{"compound": "iridium germanide IrGe", "space_group": "Pnma", "method": "optB86b-vdW", "enthalpy of formation [eV/atom]": -0.30, "experiment": "formation enthalpy = -66.21 kJ/mol (direct synthesis calorimetry)"}
{"compound": "ordered GeS₀.₅Te₀.₅", "space_group": "Pm", "method": "GGA-PBEsol", "photon energy at which the absorption coefficient reaches 10 μm⁻¹ [eV]": 0.803, "reflectivity R(λ = 589 nm) [%]": 47.70, "imaginary part of the refractive index at 589 nm": 2.008, "real part of the complex refractive index at 193 nm": 1.076, "imaginary part of the refractive index at 193 nm": 2.101}
{"compound": "MgZnSbN₃", "space_group": "Cm", "system": "superlattice with a 1 + 1 repeat", "method": "revTPSS", "electron band mass [m0]": 0.11}
{"compound": "barium copper bismuth arsenide Ba₂Cu₂BiAs", "space_group": "P-3m1", "system": "superlattice with a 2 + 2 repeat", "method": "PET-MAD-S 1.6 (machine-learned potential)", "bulk elastic modulus [GPa]": 50}
{"compound": "Ta-Pd-Pt-Ni compound TaPdPtNi", "space_group": "P4/mmm", "system": "superlattice with a 2 + 2 repeat", "method": "SevenNet-0 (machine-learned potential)", "bulk elastic modulus [GPa]": 210}
{"compound": "3C-GeC", "method": "G0W0+BSE", "n_BSE(589 nm)": 2.900}
{"compound": "chromium molybdenum boride CrMoB₃", "space_group": "Amm2", "system": "superlattice with a 1 + 1 repeat", "method": "MS-B86bl", "near-Fermi-level density of states (DOS, window half-width ≈ 0.4 eV) [states/eV per atom]": 0.445, "spin polarisation in the vicinity of the Fermi level [%]": 22.16, "largest local magnetic moment (spin contribution) [Bohr magnetons]": 1.793}
{"compound": "β-V₂N", "space_group": "P-31m", "method": "GGA-PBEsol", "near-Fermi-level density of states (DOS, window half-width ≈ 0.4 eV) [states/eV per atom]": 0.602}
{"compound": "Ti-Mg-Ga compound TiMgGa", "space_group": "P6₃/mmc", "method": "GGA-PBEsol", "computed E_gap [eV]": 0.00}
{"compound": "zirconium nickel silicide ZrNi₂Si₂", "space_group": "I4/mmm", "method": "r²SCAN", "enthalpy of formation [eV/atom]": -0.85}
{"compound": "Sc-Au-Zn-Al compound Sc₄Au₂ZnAl", "space_group": "R-3m", "method": "LDA", "remark": "doubtful: it includes the strain energy of another functional's geometry", "enthalpy of formation [eV/atom]": -0.61}
{"compound": "ordered Mg₀.₅Cd₀.₅Te", "space_group": "P-3m1", "system": "superlattice with a 3 + 3 repeat", "method": "GGA-PBEsol", "near-Fermi-level density of states (DOS, window half-width ≈ 0.4 eV) [states/eV per atom]": 0.170}
{"compound": "ordered MnAl₀.₅Ga₀.₅", "space_group": "P4/mmm", "method": "HSE06", "magnetic moment [Bohr magnetons per atom]": 1.68}
{"compound": "Zn₂Hg₄TeSSe₄", "space_group": "Cm", "system": "superlattice with a 1 + 1 repeat", "method": "MACE-MPA-0 (machine-learned potential)", "enthalpy of formation [eV/atom]": -0.34}
{"compound": "TiRh₄ZnCdAl", "space_group": "P4mm", "system": "superlattice with a 2 + 2 repeat", "method": "PET-MAD-S 1.6 (machine-learned potential)", "G_Hill [GPa]": 77.80, "isotropic Young's modulus in the Voigt–Reuss–Hill (VRH) scheme [GPa]": 203.8, "Poisson's ratio (Hill)": 0.310, "polycrystalline longitudinal elastic wave velocity vl [km/s]": 5.426, "shear sound speed (polycrystalline) [km/s]": 2.848, "elastic-constant Debye temperature TD [K]": 390.0}
{"compound": "YNiPtB₂C", "space_group": "Cmme", "system": "superlattice with a 1 + 1 repeat", "method": "MACE-MPA-0 (machine-learned potential)", "atomic volume [A^3/atom]": 11.9}
{"compound": "Sc-Ni-Zn compound ScNiZn", "space_group": "Imma", "method": "MACE-MPA-0 (machine-learned potential)", "bulk elastic modulus [GPa]": 101}
{"compound": "palladium silver antimonide Pd₃Ag₂Sb", "space_group": "Cmmm", "method": "r2SCAN+SOC", "near-Fermi-level density of states (DOS, window half-width ≈ 0.4 eV) [states/eV per atom]": 0.387}
{"compound": "magnesium copper tin sulfide MgCu₂SnS₄", "space_group": "P-42m", "method": "rSCAN", "remark": "doubtful: it includes the strain energy of another functional's geometry", "enthalpy of formation [eV/atom]": -0.75}
{"compound": "Ba-Sr-Hg-Ga compound Ba₂Sr₂Hg₃Ga", "space_group": "Pmm2", "system": "superlattice with a 1 + 1 repeat", "method": "GGA-PBEsol", "enthalpy of formation [eV/atom]": -0.48}
{"compound": "Mg-Ru-Ir-Zn compound Mg₂RuIrZn₂", "space_group": "Cm", "system": "superlattice with a 2 + 2 repeat", "method": "GGA-PBEsol", "mean bond length at the Ir site for 12-fold coordination [Å]": 2.745, "mean bond length at the Ru site for 12-fold coordination [Å]": 2.751}
{"compound": "Zr-Ta-Al compound Zr₃Ta₃Al₂", "space_group": "R32", "method": "BEEF-vdW", "enthalpy of formation [eV/atom]": -0.10}
{"compound": "strontium copper silicide SrCu₃Si", "space_group": "P4/nmm", "method": "r²SCAN", "enthalpy of formation [eV/atom]": -0.20}
{"compound": "TiSnS4", "space_group": "P2221", "system": "2 + 2 superlattice", "method": "PET-OMat-S (machine-learned potential)", "enthalpy of formation [eV/atom]": -0.69}
{"compound": "ordered Sc₀.₅In₀.₅N", "space_group": "Cmmm", "system": "superlattice with a 1 + 1 repeat", "method": "GGA-PBEsol", "atomic volume [A^3/atom]": 15.5}
{"compound": "Ag-Au-Sn compound Ag₃Au₃Sn₂", "space_group": "Pmm2", "system": "superlattice with a 1 + 1 repeat", "method": "LAK", "near-Fermi-level density of states (DOS, window half-width ≈ 0.4 eV) [states/eV per atom]": 0.279}
{"compound": "yttrium bismuth oxide YBiO₄", "space_group": "C2/c", "method": "r²SCAN", "enthalpy of formation [eV/atom]": -2.21}
{"compound": "TiNbIr₂SiGe", "space_group": "P-6m2", "system": "superlattice with a 2 + 2 repeat", "method": "HSE06", "remark": "doubtful: the cell's symmetry or starting geometry may have kept it from a lower structure", "near-Fermi-level density of states (DOS, window half-width ≈ 0.4 eV) [states/eV per atom]": 0.406}
{"compound": "Mg-Hf compound MgHf₂", "space_group": "R-3m", "method": "HSE06", "remark": "doubtful: it includes the strain energy of another functional's geometry", "enthalpy of formation [eV/atom]": 0.03}
{"compound": "SrSbO₂Br", "space_group": "P2₁/m", "method": "HSE06", "atomic volume [A^3/atom]": 22.6}
{"compound": "calcium lead copper oxide CaPbCu₄O₆", "space_group": "Pmm2", "system": "superlattice with a 1 + 1 repeat", "method": "SevenNet-l3i5 (machine-learned potential)", "bulk elastic modulus [GPa]": 60}
{"compound": "gallium nitride GaN", "method": "r2SCAN+D4", "electron band mass [m0]": 0.18, "experiment": "electron mass = 0.2 m_e"}